First-principles data

With HSE06, we obtain for MgBeZn$_2$Te$_4$ (R3m, No. 160) (-1.6% biaxial strain in the (10-10) plane) a theoretical energy gap of 2.6 eV.

With PBEsol+D3(BJ), we obtain for hexagonal lithium peroxide (P6$_3$/mmc, No. 194) (+1.6% biaxial strain in the (10-10) plane) a theoretical energy gap of 2.0 eV. When unstrained LiO (P63/mmc) is measured, the optical gap is 3.0 eV (powder, 295 K, UV/Vis diffuse reflectance).

Calculations on CsHBrI (Pm, No. 6) with PBE0 yield a theoretical energy gap of 5.6 eV.

With MS1, we obtain for Al4As3Sb (Pmm2) (+0.5% biaxial strain in the (001) plane) a theoretical energy gap of 1.3 eV.

Calculations on LiZrRuSb (F-43m) with LDA yield a theoretical energy gap of 1.2 eV.

With MS1, we obtain for SnGeC6 (P3m1) a theoretical energy gap of 0.0 eV.

With HSE06+D3, we obtain for LiH$_3$SO (C2/m, No. 12) a theoretical energy gap of 5.7 eV.

Calculations on Al$_3$PAs$_2$ (I-4m2, No. 119) (+0.8% biaxial strain in the (110) plane) with LDA yield a theoretical energy gap of 1.2 eV.

Calculations on 9R-barium ruthenate (R-3m, No. 166) (-2.4% uniaxial strain along [11-20]) with PBEsol yield a theoretical energy gap of 0.0 eV.

With LC-ωPBE, we obtain for beryllium acetylide (BeC$_2$) (P4$_2$/mnm, No. 136) a theoretical energy gap of 7.6 eV.

Calculations on RbK₃N₄F₂ (Cm) (at 5 GPa) with rMS-RPBEl yield a theoretical energy gap of 0.0 eV.

Calculations on InPO2S2 (P1) (on the lattice of GaPO2S2) with DD-RSH-CAM yield a theoretical energy gap of 4.5 eV.

Calculations on orthorhombic AgBaScSe₂Te (Cmc2₁) with HSE06 yield a theoretical energy gap of 1.6 eV.

With r2SCAN+D4, we obtain for SrCaCdI6 (P312) a theoretical energy gap of 2.9 eV.

Calculations on AuCd2InSe4 (Cm) with r2SCAN+D3(BJ)-ATM yield a theoretical energy gap of 0.0 eV.

With ωB97X, we obtain for zinc blende ZnS a theoretical energy gap of 8.0 eV. In experiments on it, the band gap is 3.84 eV (β, zincblende).

Calculations on Ga$_2$Al$_2$S$_2$TeSe$_3$ (P1, No. 1) with PBEsol yield a theoretical energy gap of 1.9 eV.

Calculations on Cs$_2$KRbCa$_4$Sb$_4$ (I4mm, No. 107) (-1.5% uniaxial strain along [100], other dimensions held) with r2SCAN yield a theoretical energy gap of 1.9 eV.

Calculations on NbPt$_2$ (Immm, No. 71) with rMS-RPBEl yield a theoretical energy gap of 0.0 eV.

Calculations on anti-CdI2-type dititanium oxide (P-3m1, No. 164) (+2% uniaxial strain along [1-100]) with HSE06 yield a theoretical energy gap of 0.0 eV.

With LDA, we obtain for LaYMo$_2$N$_6$ (Pm, No. 6) (-1.2% uniaxial strain along [001]) a theoretical energy gap of 1.3 eV.

Calculations on 3R-niobium diselenide (R3m, No. 160) (-0.5% uniaxial strain along [11-20]) with HSE12s yield a theoretical energy gap of 0.0 eV. Measurements on unstrained NbSe2 (P63/mmc) find a band gap of 0 eV (a metal, no gap).

With GAM, we obtain for CaCu$_2$Ga$_3$ (P6/mmm, No. 191) a theoretical energy gap of 0.0 eV.

Calculations on SrLa$_2$HfO$_6$ (R-3, No. 148) with HSE06 yield a theoretical energy gap of 5.5 eV.